1. BiBa₄Sb in I4mm, no. 107, under biaxial strain of -0.8% in the (001) plane: DFT-PBE average volume per atom 44.9 Å3/atom
2. rhombohedral elemental antimony, under biaxial strain of +2.4% in the (0001) plane: DFT (LDA) average volume per atom 29.8 Å3/atom; vs measured: unstrained Sb (R-3m): volume = 29.99 Å³/atom (78 K, diffraction)
3. cuprite (red copper oxide), under uniaxial strain of +1.5% in the [110] direction: DFT-PBE average volume per atom 13.6 Å3/atom; vs measured: unstrained Cu2O (Pn-3m): volume = 12.97 Å³/atom (diffraction)
4. Cd2Br3I in P-6m2: PET-MAD-S 1.6 (machine-learned potential) average volume per atom 36.3 Å3/atom